With r2SCAN+SOC, we obtain for Cs2PdAgF6 [Fm-3m] a DOS near E<sub>F</sub> (about ±0.2 eV) of 0.418 states/eV per atom. With MACE-MPA-0 (machine-learned potential), we obtain for AlB2-type HfB<sub>2</sub> [P6/mmm] (+2.4% equibiaxial strain in (0001), other strain components zero) a strain energy E<sub>s</sub> of 22.13 meV per atom and an avg. in-plane stress (+ = tension) of 14.46 GPa. Calculations on FeCoPtNi [Pmmm] (+1.6% biaxial strain in the (010) plane, other dimensions held) with revTPSS yield a DOS near E<sub>F</sub> (about ±0.2 eV) of 0.560 states/eV per atom, a mean carrier speed at the Fermi energy of 4.318 10⁵ m/s, a DOS spin polarization near E<sub>F</sub> of -37.85 % and a maximum local spin moment of 2.947 μB. Calculations on a two-dimensional (2D) nanosheet of ordered Cd<sub>0.5</sub>Zn<sub>0.5</sub>Cl<sub>2</sub> (+0.5% in-plane biaxial strain) with r2SCAN meta-GGA yield an ionization potential (IP) of 8.3 eV. With GGA-PBEsol, we obtain for Cu4InGa3O8 [P-3m1] (+1.5% shear strain between [11-20] and [0001]) an average nearest-neighbor distance of 1.886 angstrom, a shortest O nearest-neighbour distance of 1.830 angstrom and a longest O–neighbour distance in the first coordination sphere of 2.018 angstrom. Calculations on ordered AlP<sub>0.25</sub>Sb<sub>0.25</sub>As<sub>0.5</sub> [I-4] with GFN1-xTB (tight binding) yield a mean atomic volume of 22 Å^3/atom. With GGA-PBE, we obtain for a sheet of ZrSSe an average electron effective mass of 0.44 m_e. Calculations on VFeP2S6 [C2] (at 3 GPa) with rVV10 yield a mean atomic volume of 18 Å^3/atom. Calculations on ordered SnSe<sub>0.5</sub>Te<sub>1.5</sub> [P-6m2] with rev-vdW-DF2 yield a mean atomic volume of 30 Å^3/atom. Calculations on ScLiH2F2 [R3m] with PBE+D3(BJ) yield a mass density of 2.454 g/cc, an average nearest-neighbor distance of 2.063 angstrom, an a of 3.559 angstrom, a c lattice constant of 17.01 angstrom and a ⟨d⟩ from the Sc site to its 8 NNs of 2.086 angstrom. With r2SCAN meta-GGA, we obtain for FeAgC<sub>2</sub>O<sub>6</sub> [R-3] (uniaxial strain ∥ [0001]: -3%) (remark: not the ground state) a maximum local spin moment of 3.969 μB. Calculations on BPO<sub>4</sub> [P1] ((001) plane strained biaxially by -3%) with GGA-PBEsol yield a calculated direct band gap of 5.648 eV. Calculations on Sn<sub>2</sub>InAg [P-6m2] with r2SCAN meta-GGA (remark: doubtful) yield a DOS near E<sub>F</sub> (about ±0.2 eV) of 0.413 states/eV per atom. With DFT-LDA, we obtain for Ge3N4 [I-43d] (+2.4% uniaxial strain along [110]) a mean atomic volume of 11 Å^3/atom. Calculations on ZnGeN<sub>2</sub> [P-6m2] with PBE+D3(BJ) yield a formation energy per atom of 0.7 eV per atom. Calculations on YScSi2O7 [C2] (+0.5% biaxial strain in the (001) plane) with PET-OMAD-S (machine-learned potential) yield a strain energy E<sub>s</sub> of 0.368 meV per atom and an avg. in-plane stress (+ = tension) of 0.985 GPa. Calculations on ordered Sc<sub>0.5</sub>Ga<sub>0.5</sub>N [P4/mmm] with SevenNet-l3i5 (machine-learned potential) yield a C44 of 127.7 GPa. With GGA-PBE, we obtain for MnLiAs [P4/nmm] ((001) plane strained biaxially by +0.5%) a maximum local spin moment of 3.945 μB. Measurements on unstrained MnLiAs (tetragonal, antiferromagnetic, P4/nmm) find an ordered moment of 3.72 μB (for Mn, 1.6 K, neutron powder diffraction). Calculations on SnSb<sub>2</sub>O<sub>4</sub> [R-3m] (at 1 gigapascals) with PBE+D3(BJ) yield a (V − V<sub>0</sub>)/V<sub>0</sub> of -1.708 %. Calculations on delafossite InCuO<sub>2</sub> [R-3m] ((11-20) plane strained biaxially by +1.5%) with HSEsol yield a calculated direct band gap of 2.402 eV. With GGA-PBEsol, we obtain for Cd4TeS3 [P-43m] (+2.4% uniaxial strain along [111], other dimensions held) an orientationally averaged effective hole mass (harmonic average) of 0.198 m_e, a strain energy E<sub>s</sub> of 3.626 meV per atom and a uniaxial stress (+ tensile, − compressive) of 2.038 GPa. Calculations on WTaCN [Cm] with GGA-PBEsol yield a ⟨d⟩ from the W site to its 6 NNs of 2.203 angstrom. With GGA-PBEsol, we obtain for Ga<sub>2</sub>InN<sub>3</sub> [Cmc2<sub>1</sub>] an orientationally averaged effective hole mass (harmonic average) of 0.308 m_e. With MACE-MPA-0 (machine-learned potential), we obtain for ordered Rb<sub>0.5</sub>Li<sub>0.5</sub>Ti<sub>2</sub>O<sub>4</sub> [F-43m] (remark: without LO-TO splitting) a highest Γ-point phonon frequency of 720 cm^-1. With HSE06@PBE, we obtain for a two-dimensional (2D) nanosheet of InS (+6% in-plane biaxial strain) a calculated band gap of 1.6 eV. Calculations on ordered Sc<sub>0.8</sub>In<sub>0.2</sub>N [C2/m] ((001) plane strained biaxially by -0.8%) with GGA-PBE yield a calculated direct band gap of 1.372 eV. Calculations on PdNa<sub>2</sub>C<sub>2</sub> [P-3m1] ((0001) plane strained biaxially by -1.2%) with GGA-PBEsol yield a calculated band gap of 0.7 eV. Experiment gives unstrained PdNa2C2 (P-3m1) a smallest direct gap of 2.09 eV (powder, diffuse reflectance). Calculations on Y<sub>2</sub>GeSiO<sub>7</sub> [Cm] with MACE-MPA-0+D3(BJ) (machine-learned potential) yield a polycrystalline shear modulus in the Voigt-Reuss-Hill approximation of 49.53 GPa and an aggregate Young's modulus Y (VRH) of 131.6 GPa. With SevenNet-l3i5 (machine-learned potential), we obtain for AlScSi<sub>2</sub>O<sub>7</sub> [C2] ((100) plane strained biaxially by +0.75%) a mean atomic volume of 11 Å^3/atom. With GGA-PBEsol, we obtain for ReCrO<sub>6</sub> [P4mm] a formation energy per atom of -1.6 eV per atom. With GGA-PBE, we obtain for Li2BiNbO6 [R3] (-2% biaxial strain in the (10-10) plane) a c lattice constant of 13.89 angstrom, a mass density of 6.159 g/cc, an average nearest-neighbor distance of 1.965 angstrom, a shortest Li nearest-neighbour distance of 1.948 angstrom, a longest Li–neighbour distance in the first coordination sphere of 2.268 angstrom and a (10-10) out-of-plane strain of 1.342 %. With GFN1-xTB (tight binding), we obtain for fcc Ir [Fm-3m] a longitudinal wave velocity of the polycrystalline aggregate of 4.121 km/s, a transverse sound velocity v<sub>t</sub> of the polycrystalline aggregate of 2.265 km/s and a Debye temperature derived from elastic moduli of 303.1 K. Measurements on it find a longitudinal speed of sound of 5285 m/s (polycrystal, 293 K), a transverse speed of sound of 3050 m/s, or 3.05 km/s (fcc) and a Debye temperature of 420 K (low-temperature value).